Simulation summary

compound & space group & system & experiment & theory & remark & result \\
\hline
ZnAt2 & P-3m1 & - & - & HSE06+D3 & - & calculated Eg (direct) 2.390 eV \\
B3PAsSb & Cm & uniaxial [100] strain of -1.6% & - & r²SCAN & - & cell length a 11.20 Å; b-axis length 3.429 Å; unit-cell parameter c 4.865 Å; crystal density 5.099 g/cc; ⟨dNN⟩ 2.018 Å; shortest bond length from Sb to its first coordination sphere 2.210 Å \\
Pt2Ta5V & P-4m2 & - & - & PBEsol+SOC & - & net magnetic moment μ 0.1 Bohr magnetons per atom \\
SrNb2Ir2 & I4/mmm & - & - & r2SCAN+SOC & - & volume per atom 21 Å³/atom \\
Mg2SeS & P4/nmm & superlattice with a 4 + 4 repeat & - & GGA-PBEsol & - & average lattice thermal conductivity at 300 K 6.762 W m-1 K-1; lattice thermal conductivity perpendicular to the c axis at 300 K 7.457 W m-1 K-1; c-axis lattice thermal conductivity at 300 K 5.372 W m-1 K-1; Tr(κL)/3 at 300 K with zero isotopic mass variance 6.925 W m-1 K-1 \\
W5Mo4 & I4/mmm & -3% biaxial strain in the (100) plane & - & r²SCAN & - & softest optical mode frequency at q = 0 (negative if unstable) 122.8 cm⁻¹ \\
AlGaN2 & P4/mmm & uniaxial [100] strain of -3% & - & r²SCAN & - & unit-cell parameter c 4.203 Å; crystal density 5.960 g/cc; ⟨dNN⟩ 2.034 Å; shortest bond length from Ga to its first coordination sphere 2.034 Å; longest Ga bond length in the first coordination shell 2.101 Å; mean strain normal to the load axis 0.611 % \\
VMg4SbAs6 & Cm & - & - & OFR2 & doubtful: it includes the strain energy of another functional's geometry & formation energy from the elements -0.3 eV per atom \\
TaCsF6 & Fm-3m & - & - & GGA-PBEsol & - & bulk modulus K 12 GPa \\
Re2S2TeSe & Imm2 & - & - & GGA-PBEsol & - & formation energy from the elements -0.5 eV per atom \\
C3Ge2Si & Imm2 & - & - & HSE06 & - & calculated Eg (direct) 2.583 eV; directionally averaged hole effective mass (harmonic mean) 0.311 m_0 \\
GaInAsP & P-4m2 & uniaxial [001] strain of +1.5% & - & r²SCAN & - & volume per atom 24 Å³/atom \\
InCu3Mg3 & R-3m & constrained to the Mg3Rh3In lattice & - & HSE06 & - & calculated energy band gap 0.0 eV \\
GeV3C3Sn & Amm2 & - & - & PET-MAD-S 1.6 (machine-learned potential) & - & softest optical mode frequency at q = 0 (negative if unstable) 68.02 cm⁻¹ \\
InPd2Ca2 & Immm & - & - & GGA-PBEsol & - & formation energy from the elements -0.7 eV per atom \\
Y3GaAl2N6 & P3m1 & - & - & r2SCAN+SOC & - & volume per atom 14 Å³/atom \\
InCaO2Br & C2/m & - & - & PBEsol+D3(BJ) & doubtful: it includes the strain energy of another functional's geometry & formation energy from the elements -2.2 eV per atom \\
CuCo3Ca2 & R-3m & - & - & GGA-PBEsol & - & mean density of states in a window of roughly ±0.2 eV centred on EF 0.778 states/eV per atom; DOS spin polarization near EF -42.24 %; G_Hill 45.24 GPa; Hill-averaged Young's modulus 117.1 GPa; elastic stiffness c11 168.2 GPa; elastic stiffness c12 79.93 GPa \\
half-Heusler SnPdHf & - & +1.2% isotropic strain within the (111) plane & - & revM11 & - & calculated energy band gap 4.0 eV \\
SnCo3CaGe & P-6m2 & - & - & PET-OMat-S (machine-learned potential) & - & G_Hill 58.54 GPa; Hill-averaged Young's modulus 148.8 GPa; elastic stiffness c11 155.4 GPa; elastic stiffness c12 57.58 GPa; elastic stiffness c13 87.65 GPa; elastic stiffness c33 229.2 GPa \\
fct PtFe & - & - & volume 13.70 Å³/atom (diffraction) & GGA-PBEsol & - & volume per atom 13 Å³/atom \\
ZnMg5TeS2Se3 & P1 & - & - & r²SCAN & - & crystal density 3.345 g/cc; ⟨dNN⟩ 2.485 Å; cell length a 7.204 Å; b-axis length 7.213 Å; unit-cell parameter c 7.917 Å; average bond length from S to its 4 closest atoms 2.458 Å \\
PtSrBaO3 & C2/m & - & - & r2SCAN+rVV10 & - & calculated energy band gap 0.9 eV \\
Be4HgSTe4 & R3m & - & - & SOGGA & - & volume per atom 22 Å³/atom \\
Mg3ZnO4 & Pmmm & -3% uniaxial strain along [010], other dimensions held & - & PET-OMAD-S+D3(BJ) (machine-learned potential) & - & E_strain 9.027 meV per atom; longitudinal stress in uniaxial tension (+) or compression (−) -10.96 GPa \\
H3SBr & R3m & - & - & PET-OMAD-S+D3(BJ) (machine-learned potential) & - & volume per atom 14 Å³/atom \\
Ge2Se3 & R-3m & - & Ge2Se3 (amorphous): optical gap 1.8 eV & rVV10 & - & calculated energy band gap 0.0 eV \\
Y2AlInI8 & P-1 & - & - & GW (G₀W₀@r2SCAN) & - & calculated Eg (direct) 2.153 eV \\
cotunnite-type SrH2 & Pnma & - & - & HSE06 & - & calculated energy band gap 4.2 eV \\
AlInSc2N4 & P3m1 & - & - & GGA-PBEsol & - & softest optical mode frequency at q = 0 (negative if unstable) 83.70 cm⁻¹; direction-averaged optical dielectric constant 6.452; average lattice thermal conductivity at 300 K 33.07 W m-1 K-1; lattice thermal conductivity perpendicular to the c axis at 300 K 39.71 W m-1 K-1; c-axis lattice thermal conductivity at 300 K 19.80 W m-1 K-1; Tr(κL)/3 at 300 K with zero isotopic mass variance 33.13 W m-1 K-1 \\
Cu2PdSr & R-3m & - & - & GGA-PBEsol & - & softest optical mode frequency at q = 0 (negative if unstable) 65.81 cm⁻¹; phonon-limited in-plane resistivity ρab at 300 K 6.812 μΩ·cm; c-axis ρe-ph at 300 K 25.99 μΩ·cm; λe-ph 0.252; electron mean free path at 300 K 14.03 nm \\
BiFrBr6 & R-3 & +2.25% isotropic strain within the (11-20) plane & - & PBE0-1/3+SOC & - & calculated energy band gap 2.5 eV \\